DFT results

We ran PBEsol on NbW3 (P4/mmm) (remark: without LO-TO splitting) and found that its highest Γ-point phonon frequency is 258 1/cm.

We ran MACE-MPA-0+D3(BJ) (machine-learned potential) on BiTaO4 (#30) and found that its V/N is 13.9 A^3/atom. Experimentally, BiTaO4 (Pnna) has a volume of 13.72 Å³/atom (diffraction).

We ran rVV10 on VSn2Se6 (#148) (remark: not the ground state; doubtful) and found that its ρ_calc is 5.638 g cm⁻³, its avg. NN distance r_NN is 2.593 angstrom, its a-axis length is 6.773 angstrom, its c-axis length is 16.95 angstrom and its ⟨d⟩ from the V site to its 6 NNs is 2.531 angstrom.

When PtNiSi2 (#31) is calculated with r2SCAN, the ρ_calc is 9.472 g cm⁻³, the avg. NN distance r_NN is 2.347 angstrom, the a-axis length is 3.498 angstrom, the lattice parameter b is 5.360 angstrom, the c-axis length is 5.796 angstrom and the ⟨d⟩ from the Pt site to its 10 NNs is 2.589 angstrom.

When Y2CoPtB (#123) (+3% equibiaxial strain in (110)) is calculated with MACE-MPA-0 (machine-learned potential), the E_strained − E_unstrained is 19.52 meV per atom and the mean in-plane stress σ_∥ (positive = tensile) is 5.340 GPa.

When NaLuSb2O6 (#146) is calculated with r2SCAN+D3(BJ)-ATM, the ε(0) is 14.1.

We ran PBEsol+D3(BJ) on ZnSnAs2 (#160) and found that its electronic DOS in a window of about ±0.2 eV centered on the Fermi energy is 0.062 states/eV per atom.

We ran BEEF-vdW on CsLaSe2O8 (#164) and found that its E_f is -1.60 eV atom⁻¹.

We ran PBEsol on CdInAsS (#160) (+1.5% axial strain in the [0001] direction) and found that its E_strained − E_unstrained is 1.177 meV per atom and its uniaxial stress σ (positive in tension) is 1.192 GPa.

We ran N12-SX on K4AuCl3 (Pm-3m) and found that its computed VBM–CBM gap is 4.47 eV.

When TiAgIn (P63/mmc) is calculated with r2SCAN, the total EPC strength λ is 0.513 and the electronic MFP λ_e (T = 300 K) is 2.725 nm.

We ran r2SCAN on CsRbTeF4Br2 (#119) and found that its directionally averaged hole effective mass (harmonic mean) is 0.880 m₀, its Γ-point frequency of the computational cell's topmost phonon branch is 477.8 1/cm and its ΔH_mix relative to Rb2TeF4Br2 (I4/mmm) and Cs2TeF4Br2 (I4/mmm) is 3.063 meV per atom.

We ran PET-OMat-S+D3(BJ) (machine-learned potential) on HfZr4S3Se7 (#156) (remark: without LO-TO splitting) and found that its highest Γ-point phonon frequency is 323 1/cm.

When Ga4NAs3 (#38) is calculated with PBEsol, the electronic DOS in a window of about ±0.2 eV centered on the Fermi energy is 0.144 states/eV per atom.

We ran optB88-vdW on Zn2C (#194) and found that its E_f is 0.91 eV atom⁻¹.

When MnAu2Ga (#225) (under uniaxial strain of +2.4% in the [110] direction, other dimensions fixed) is calculated with HSE06, the computed VBM–CBM gap is 0.00 eV.

We ran BEEF-vdW on ordered Cd0.25Hg0.75O (#6) and found that its V/N is 17.0 A^3/atom.

We ran HSE06+D3(BJ) on 2H-NbSe2 (P63/mmc) and found that its lowest zone-center optical phonon frequency (negative if imaginary) is 23.34 1/cm.

We ran PBEsol on TaRuAgNi (#47) and found that its V/N is 14.2 A^3/atom.

We ran r2SCAN on ordered AlP0.8As0.2 (#119) (at 3 GPa) and found that its lowest zone-center optical phonon frequency (negative if imaginary) is 92.94 1/cm, its mean κ_lat (T = 300 K) is 55.19 W/(m K), its κ_L perpendicular to c at 300 K is 64.89 W/(m K) and its isotopically pure lattice thermal conductivity κ_pure at 300 K, averaged over x, y and z is 55.19 W/(m K).

When Sc2C (R-3m) is calculated with PBEsol, the V/N is 17.3 A^3/atom.

We ran PBEsol on La2Cu2SbP (P-6m2) and found that its directionally averaged resistivity–mean free path product is 16.16 10⁻¹⁶ Ω m², its basal-plane resistivity scaling figure of merit (ρ_0λ) is 12.92 10⁻¹⁶ Ω m², its ρ_0λ along c is 32.42 10⁻¹⁶ Ω m², its Poisson's ratio ν_H in the Hill approximation is 0.263, its polycrystalline longitudinal sound velocity is 4.776 km/s and its transverse elastic wave velocity in the polycrystal is 2.709 km/s.

We ran LDA on CuGaSn (P4/nmm) and found that its E_f is 0.00 eV atom⁻¹.

When Ta2Ni4Al3Ge3 (I4/mmm) is calculated with r2SCAN, the E_f is -0.27 eV atom⁻¹.